Calculated properties

Compound	Space group	System	Functional	Remark	Maximum zone-center phonon frequency (no LO-TO splitting) [1/cm]	observed
carbon dioxide	P4$_2$/mnm	at p = 4 GPa	DFT (LDA)	without LO-TO splitting	2396	CO2 (alpha-CO2 (cubic), Pa-3): highest zone-centre phonon = 2344 cm⁻¹ (film, 65 K, infrared transmission spectroscopy)